When the (110) surface of tetragonal SiS2 (space group I-42d) (13.3 Å film) is calculated with DFT-r2SCAN, the computed VBM–CBM gap is 2.8 eV. When the (11-20) surface of hexagonal CsMgCl3 (space group P63/mmc) (11.2 Å film) is calculated with DFT-PBEsol, the computed VBM–CBM gap is 4.9 eV. In the lab, bulk CsMgCl3 (P63/mmc) shows a band gap of 8.5 eV. When GaInP2 (space group No. 8) is calculated with DFT-r2SCAN, the computed VBM–CBM gap is 1.1 eV. As measured, GaInP2 (phase not stated) has a band gap of 1.83 eV (p-type). We ran DFT (LDA) on the (11-20) surface of ZnSnSb2 (space group R3m) (4.4 Å film) and found that its computed VBM–CBM gap is 0.5 eV. When bulk ZnSnSb2 (phase not stated) is measured, the band gap is 0.4 eV (298 K). When Li4Cl3F (space group No. 221) is calculated with DFT-PBEsol, the computed VBM–CBM gap is 5.7 eV. When WC-type tantalum monocarbide (11-20) (9.1 Å thick layer) is calculated with r2SCAN+SOC, the computed VBM–CBM gap is 0.0 eV. We ran HSEsol on Zn4MgO5 (100) (space group No. 12) (13.0 Å thick layer) and found that its computed VBM–CBM gap is 1.1 eV. Measurements on Mg0.2Zn0.8O (wurtzite, P63mc) find a band gap of 3.58 eV (film, 300 K, UV-Vis transmittance and reflectance). When Ba2ZrTiO6 (space group Amm2) is calculated with PBE0, the computed VBM–CBM gap is 5.0 eV. In the lab, Ba2ZrTiO6 (alloy, Pm-3m) shows a band gap of 3.3 eV (diffuse reflectance). We ran HSE06@PBE on an ultrathin sheet of 3R-zirconium dichloride (space group No. 160) (5L) and found that its computed VBM–CBM gap is 1.3 eV. We ran PBE0@PBE on an ultrathin sheet of ZrHf2Se6 (space group No. 12) (3L) and found that its computed VBM–CBM gap is 1.8 eV. When GaAlAs2 (space group Cm) is calculated with HSE06@PBE, the computed VBM–CBM gap is 1.9 eV. We ran DFT-HSE06 on CrTiCN (space group No. 160) (remark: not the ground state) and found that its computed VBM–CBM gap is 0.0 eV. We ran DFT-PBE on the (100) surface of Hf4PtCd (space group C2/m) (11.5 Å film) and found that its computed VBM–CBM gap is 0.0 eV. We ran HSE06@PBE on the (11-20) surface of InAlN2 (space group P3m1) (8.3 Å film) and found that its computed VBM–CBM gap is 2.0 eV. In the lab, Al0.5In0.5N (alloy, wurtzite, P63mc) shows an optical gap of 2.56 eV (film, sputtered on sapphire, degenerate n-type 10^20-10^21 cm-3, Burstein-Moss shifted). When HfZrO4 (space group Pmmn) is calculated with PBE0@PBE, the computed VBM–CBM gap is 7.0 eV. When the (110) surface of B2 CoAl (space group Pm-3m) (12.0 Å film) is calculated with DFT-PBEsol, the computed VBM–CBM gap is 0.0 eV. Experiment gives bulk CoAl (Pm-3m) a band gap of 0 eV (metallic, no gap). We ran DFT-PBEsol on hexagonal rubidium antimonide (0001) (space group No. 194) (11.1 Å thick layer) and found that its computed VBM–CBM gap is 0.3 eV. Experiment gives Rb3Sb (cubic, Li3Bi type, Fm-3m) a band gap of 1.0 eV (p-type). We ran HSE06@PBE on the (001) surface of CaI2 (space group Pnnm) (6.8 Å film) and found that its computed VBM–CBM gap is 4.5 eV. In experiments on bulk CaI2 (P-3m1), the band gap is 6.0 eV. We ran DFT-PBEsol on AlGa2InP4 (space group No. 38) and found that its computed VBM–CBM gap is 1.1 eV. We ran HSE06@PBE on wurtzite SiGe (10-10) (space group No. 186) (13.6 Å layer with hydrogen surface passivation) and found that its computed VBM–CBM gap is 1.3 eV. Experiment gives Si0.5Ge0.5 (alloy, amorphous) an optical gap of 1.43 eV (film, hydrogenated a-Si,Ge:H, about 50 at.% Ge, magnetron sputtered, Tauc plot). When Zn2Mg2CdTe5 (space group No. 6) is calculated with DFT-HSE06, the computed VBM–CBM gap is 2.2 eV. We ran DFT (LDA) on a film with its surfaces parallel to the (0001) planes of In3Ni2 (around 10 angstroms thick, outermost indium swapped out for gallium) and found that its computed VBM–CBM gap is 0.0 eV. When rutile TiO2 (space group P42/mnm) is calculated with PW91, the computed VBM–CBM gap is 1.8 eV. Experimentally, TiO2 (P42/mnm) has a band gap of 3.0 eV (rutile). We ran DFT (LDA) on an ultrathin sheet of Bi4SSeTe4 (space group No. 12) (1L) and found that its computed VBM–CBM gap is 0.9 eV. We ran HSE06@PBE on Pb3SSeTe (100) (space group No. 107) (8.7 Å thick layer) and found that its computed VBM–CBM gap is 1.2 eV. We ran r2SCAN+rVV10 on hexagonal potassium antimonide (0001) (21.4 Å thick layer) and found that its computed VBM–CBM gap is 0.8 eV. In the lab, K3Sb (hexagonal, P63/mmc) shows a band gap of 1.1 eV (n-type photocathode). When alpha-copper gallium oxide is calculated with B3LYP+D3(BJ), the computed VBM–CBM gap is 2.9 eV. In experiments on CuGaO2 (R-3m), the band gap is 2.55 eV (powder, optical absorption). When Ti2CaBaO6 (space group No. 123) is calculated with PBEsol0, the computed VBM–CBM gap is 4.0 eV. When VTaO5 (010) (space group No. 11) (5.6 Å thick layer) is calculated with r2SCANh, the computed VBM–CBM gap is 3.3 eV. When an ultrathin sheet of GaIn5Te6 is calculated with AM05, the computed VBM–CBM gap is 1.5 eV. We ran DFT-PBEsol on Ga4PAs2Sb (space group No. 25) and found that its computed VBM–CBM gap is 0.2 eV. When the (111) surface of AuCu3-type YIn3 (space group Pm-3m) (8.1 Å film) is calculated with DFT-PBE, the computed VBM–CBM gap is 0.0 eV. Measurements on bulk YIn3 (L1_2, Pm-3m) find a band gap of 0 eV (a metal, no gap).